aluminium tungstate (space group Pbcn) / rVV10 (remark: without LO-TO splitting) / highest phonon wavenumber at q = 0 (without LO–TO splitting): 1014 1/cm
dodecacalcium hepta-aluminate (space group I-4) / HSEsol (remark: without LO-TO splitting) / highest phonon wavenumber at q = 0 (without LO–TO splitting): 946 1/cm
perovskite potassium trifluorocuprate(II) (space group I4/mcm) / PBEsol (remark: without LO-TO splitting) / highest phonon wavenumber at q = 0 (without LO–TO splitting): 473 1/cm
KEuGeS4 (space group P21) / r2SCAN+D3 (remark: without LO-TO splitting) / highest phonon wavenumber at q = 0 (without LO–TO splitting): 409 1/cm
roquesite (copper indium disulfide) / MS2 (remark: without LO-TO splitting) / highest phonon wavenumber at q = 0 (without LO–TO splitting): 318 1/cm; vs experiment: highest zone-centre phonon 328 cm⁻¹ (infrared spectroscopy)
α-beryllium monoxide / r2SCAN0 (remark: without LO-TO splitting) / highest phonon wavenumber at q = 0 (without LO–TO splitting): 920 1/cm; vs experiment: highest zone-centre phonon 1097 cm⁻¹ (bromellite, Raman)
rock-salt NbC (space group Fm-3m) / r2SCAN+D3 (remark: without LO-TO splitting) / highest phonon wavenumber at q = 0 (without LO–TO splitting): 522 1/cm; vs experiment: zone-centre TO phonon 17 THz (zone-centre optical mode, TO and LO not distinguished)
scheelite-type barium molybdate(VI) (space group I41/a) / PBEsol (remark: without LO-TO splitting) / highest phonon wavenumber at q = 0 (without LO–TO splitting): 892 1/cm; vs experiment: highest zone-centre phonon 892 cm⁻¹ (spontaneous Raman)
zinc-blende aluminium antimonide / PET-OMAD, harmonic, on a structure that the potential relaxed and DFT didn't (remark: without LO-TO splitting) / highest phonon wavenumber at q = 0 (without LO–TO splitting): 309 1/cm; vs experiment: highest zone-centre phonon 319 cm⁻¹ (infrared reststrahlen reflectivity)
cadmium dichloride (space group R-3m) / optB86b-vdW (remark: without LO-TO splitting) / highest phonon wavenumber at q = 0 (without LO–TO splitting): 224 1/cm
zirconium silicon sulfide (space group P4/nmm) / LDA (remark: without LO-TO splitting) / highest phonon wavenumber at q = 0 (without LO–TO splitting): 366 1/cm; vs experiment: highest zone-centre phonon 347 cm⁻¹ (tetragonal PbFCl-type, single crystal, 300 K, Raman spectroscopy)
thallium monochloride (space group Pm-3m) / vdW-DF2 (remark: without LO-TO splitting) / highest phonon wavenumber at q = 0 (without LO–TO splitting): 43 1/cm; vs experiment: zone-centre TO phonon 63.7 cm⁻¹ (CsCl type)
rock-salt titanium(III) nitride / r2SCAN-L (remark: without LO-TO splitting) / highest phonon wavenumber at q = 0 (without LO–TO splitting): 518 1/cm
B1 calcium monoselenide / revTPSS (remark: without LO-TO splitting) / highest phonon wavenumber at q = 0 (without LO–TO splitting): 179 1/cm; vs experiment: highest zone-centre phonon 168 cm⁻¹ (single crystal, infrared reflection)
xenotime erbium(III) phosphate / rev-vdW-DF2 (remark: without LO-TO splitting) / highest phonon wavenumber at q = 0 (without LO–TO splitting): 1031 1/cm; vs experiment: highest zone-centre phonon 1060 cm⁻¹ (single crystal, 295 K, polarised Raman scattering)
nickel tungsten oxide (space group P2/c) / r2SCAN (remark: without LO-TO splitting) / highest phonon wavenumber at q = 0 (without LO–TO splitting): 874 1/cm; vs experiment: highest zone-centre phonon 887 cm⁻¹ (powder, Raman scattering)
corundum-type Mg4Ta2O9 / AM05 (remark: without LO-TO splitting) / highest phonon wavenumber at q = 0 (without LO–TO splitting): 804 1/cm; vs experiment: highest zone-centre phonon 823 cm⁻¹ (powder, 84 K, Raman scattering)
manganese bismuth telluride (space group R-3m) / RPBE (remark: it relaxed far from the starting structure; without LO-TO splitting) / highest phonon wavenumber at q = 0 (without LO–TO splitting): 143 1/cm
diamond cubic Si (space group Fd-3m) / r2SCANh (remark: without LO-TO splitting) / highest phonon wavenumber at q = 0 (without LO–TO splitting): 526 1/cm; vs experiment: highest zone-centre phonon 520 cm⁻¹ (Raman scattering)
Sc3CrO6 (space group R-3) / HSEsol (remark: without LO-TO splitting) / highest phonon wavenumber at q = 0 (without LO–TO splitting): 723 1/cm
marshite (copper monoiodide) / vdW-DF2 (remark: without LO-TO splitting) / highest phonon wavenumber at q = 0 (without LO–TO splitting): 93 1/cm; vs experiment: highest zone-centre phonon 133 cm⁻¹ (single crystal, 80 K, Raman)
skutterudite cobalt triarsenide / PET-MAD, harmonic, on a structure that the potential relaxed and DFT didn't (remark: without LO-TO splitting) / highest phonon wavenumber at q = 0 (without LO–TO splitting): 303 1/cm
monoclinic lanthanum orthovanadate / PBE0 (remark: without LO-TO splitting) / highest phonon wavenumber at q = 0 (without LO–TO splitting): 922 1/cm; vs experiment: highest zone-centre phonon 882 cm⁻¹ (single crystal, polarized Raman)
delafossite copper indium oxide (space group R-3m) / SCAN (remark: without LO-TO splitting) / highest phonon wavenumber at q = 0 (without LO–TO splitting): 676 1/cm; vs experiment: highest zone-centre phonon 678 cm⁻¹ (3-layer polytype, powder, Raman)